First-principles data

| Compound | Space group | Case | Method | Remark | Result | experiment |
|---|---|---|---|---|---|---|
| Ga$_{3}$NiYGe | I4mm | - | r²SCAN+rVV10 | - | shear modulus 47 GPa; Young's modulus 121 GPa | - |
| Ni$_{4}$Co$_{4}$Fe | I4/mmm | - | DFT (r2SCAN) | - | net magnetic moment 1.43 μB/atom | - |
| Pd$_{24}$AgSr$_{7}$O$_{32}$(1 1 0) surface | Im$\bar{3}$ | - | DFT (r2SCAN) | - | surface energy 1.61 J/m2 | - |
| BaPdGe | P213 | (111) surface | DFT (r2SCAN) | - | adsorption energy of whole H2 in r2SCAN -0.13 eV | - |
| Ca4Ru6O19 | I23 | j: 0.89, double counting: following, kelvin: 600 | r²SCAN+DMFT at 600 K with J = 0.89 eV, paramagnetic | - | paramagnet's largest lasting local moment along one axis by DMFT 2.38 μB; largest instantaneous local moment along one axis by DMFT 2.71 μB | - |
| Cd$_{2}$Si$_{2}$AsP$_{3}$ | C2 | - | DFT (r2SCAN) | - | shear modulus 40 GPa; Young's modulus 104 GPa | - |
| NiCrO4 | Cmcm | (111) surface | DFT (r2SCAN) | - | surface energy 0.79 J/m2 | - |
| ScHCl2 | P63/mmc | - | rev-vdW-DF2 | - | formation energy -1.77 eV/atom | - |
| Al$_{2}$GaMn | I4/mmm | - | DFT (r2SCAN) | - | bulk modulus 87 GPa | - |
| Sr2CuTeO6 | I4/m | - | hybrid DFT (HSE06) | - | computed least direct gap 3.55 eV | - |
| Sn$_{2}$Ta(0 0 1) surface | Fddd | - | DFT (LDA) | - | surface energy 1.32 J/m2 | - |
| Al$_{4}$Ce$_{3}$Si$_{6}$(10$\bar{1}$3) surface | P$\bar{3}$m1 | - | DFT (r2SCAN) | - | adsorption energy of whole H2 in r2SCAN -0.15 eV | - |
| CrYbO$_{3}$ | Pnma | - | r²SCAN+U | - | density 8.47 g/cm³; energy above competing phases -32 meV/atom | - |
| Be$_{2}$AuRu | Fm$\bar{3}$m | - | DFT (r2SCAN) | - | density 11.62 g/cm³; energy above competing phases 57 meV/atom; cohesive energy 4.60 eV/atom; states at Fermi level 0.25 per eV per atom | - |
| AlSb | F$\bar{4}$3m | - | a search for surface states (r²SCAN+rVV10) | - | computed reach of empty surface states into the gap 0.54 eV; computed reach of filled surface states into the gap 0.00 eV; computed part of the gap that surface states fill 0.54 eV | - |
| Ti$_{5}$C$_{4}$N | R$\bar{3}$m | - | DFT (r2SCAN) | - | formation energy -1.19 eV/atom | - |
| MoYN$_{3}$ | C2/c | - | evGW0 | - | computed band gap 3.21 eV | - |
| SnAg$_{4}$Mg$_{3}$ | P4/mmm | - | DFT (r2SCAN) | - | bulk modulus 73 GPa | - |
| In$_{4}$HgTe$_{3}$ | P2/c | - | r²SCAN+rVV10 | - | density 7.37 g/cm³; energy above competing phases 42 meV/atom; cohesive energy 2.63 eV/atom; states at Fermi level 0.31 per eV per atom | - |
| GaAu$_{2}$Mg(21$\bar{3}$0) surface | P6$_{3}$/mmc | - | r²SCAN+rVV10 | - | work function 4.40 eV | - |
| SnGa$_{2}$Te(1 1 2) surface | I$\bar{4}$2d | - | DFT (r2SCAN) | - | surface energy 0.59 J/m2 | - |
| MnSb$_{3}$C$_{8}$N$_{8}$H$_{20}$F$_{24}$ | P1 | - | r²SCAN+rVV10 | - | formation energy -1.24 eV/atom | - |
| HgO | I4/mmm | - | hybrid DFT (HSE06) | - | volume 14.2 Å³/atom | HgO (Imm2): volume 16.13 Å³/atom (diffraction) |
| AuGe2Si21O48 | C2 | (20-1) surface | DFT (r2SCAN) | may be polar | surface energy 1.50 J/m2 | - |